| crystal | symmetry | case | theory | remark | result | lab value |
|---|---|---|---|---|---|---|
| half-Heusler yttrium platinum bismuthide | - | +1% [111] uniaxial strain | PBE | - | lowest optical phonon at the zone centre (negative if imaginary) 104.6 cm⁻¹ | - |
| wurtzite cadmium sulfide | P6₃mc | (112̄0) plane strained biaxially by -1.2% | HSE06@PBE | - | computed smallest direct gap 2.119 eV | unstrained CdS (P63mc): band gap = 2.42 eV (bulk) |
| LiGaO₂ (lithium gallate) | P4mm | - | rev-vdW-DF2 | - | formation energy -1.68 eV per atom | - |
| MgAlSe₂I | P2/m | - | B3LYP | - | computed smallest direct gap 2.704 eV | - |
| SiGe₅Sb₈ | Pm | - | rev-vdW-DF2 | - | computed band gap 0.00 eV | - |
| VMoN₂ | P3̄m1 | - | revTPSS | - | density of states within about 0.2 eV of the Fermi level 0.485 states/eV per atom; mean Fermi velocity 4.901 10⁵ m/s | - |
| Zn2Te3O8 | C2/c | +2% biaxial strain in the (001) plane | LAK | doubtful | hole mass (harmonic mean over directions) 2.160 m_e | - |
| LuN | Fm-3m | - | SevenNet-l3i5 (machine-learned potential) | - | volume 13.4 Å³ per atom | volume = 13.53 Å³/atom (diffraction) |
| BaSrZrTiO₆ | P4₂/mmc | - | HSEsol | - | computed band gap 3.80 eV | - |
| LiYZn₆P₅ | I4mm | pressure: 1 GPa | LDA | - | density of states within about 0.4 eV of the Fermi level 0.237 states/eV per atom | - |
| Nb₂AgCu₃ | P3m1 | - | PBEsol | - | density of states within about 0.2 eV of the Fermi level 0.624 states/eV per atom | - |
| CuAsTe2 | P-4m2 | - | PET-OMat-S (machine-learned potential) | - | volume 28.9 Å³ per atom | - |
| Cs₂NaGaF₆ | Fm3̄m | - | PET-OMAD-S (machine-learned potential) | - | volume 16.2 Å³ per atom | - |
| SnGe₄Si₇ | Cm | - | r2SCAN | doubtful: the gap is so narrow that the bands may be inverted | electron effective mass 0.16 electron masses | - |
| CuAu-ordered Ga₂AsP | - | (001) plane strained biaxially by +2% | PBEsol | - | volume 22.2 Å³ per atom | - |
| Sn4Si4C5Ge3 | P3m1 | - | rev-vdW-DF2 | - | formation energy 0.48 eV per atom | - |
| Sr₂PbGeO₆ | P4/mmm | - | MACE-MPA-0 (machine-learned potential) | - | formation energy -2.02 eV per atom | - |
| Fe₃CoB₄ | Pm | -2% [001] uniaxial strain | PBE | - | volume 7.9 Å³ per atom | - |
| Y4P3F3 | P2/m | - | PBE | - | bulk modulus 71 GPa | - |
| CdHgPCl | Pmm2 | (010) plane strained biaxially by -2.4% | PBE | - | computed band gap 0.76 eV | - |
| YNbO₄ (yttrium niobate) | P2₁/c | - | PET-OMAD-S (machine-learned potential) | - | volume 13.0 Å³ per atom | YNbO4 (C2/c): volume = 12.36 Å³/atom (diffraction) |
| rock-salt hafnium nitride | - | - | PBE | - | volume 11.6 Å³ per atom | volume = 11.53 Å³/atom (diffraction) |
| HfGeO4 | I-4m2 | - | PBE | doubtful | volume 12.7 Å³ per atom | HfGeO4 (I41/a): volume = 10.34 Å³/atom (diffraction) |
| CdMn₃Te₄ | R3m | (0001) plane strained biaxially by +0.8% | PBE | - | strain normal to the (0001) plane -0.741 % | - |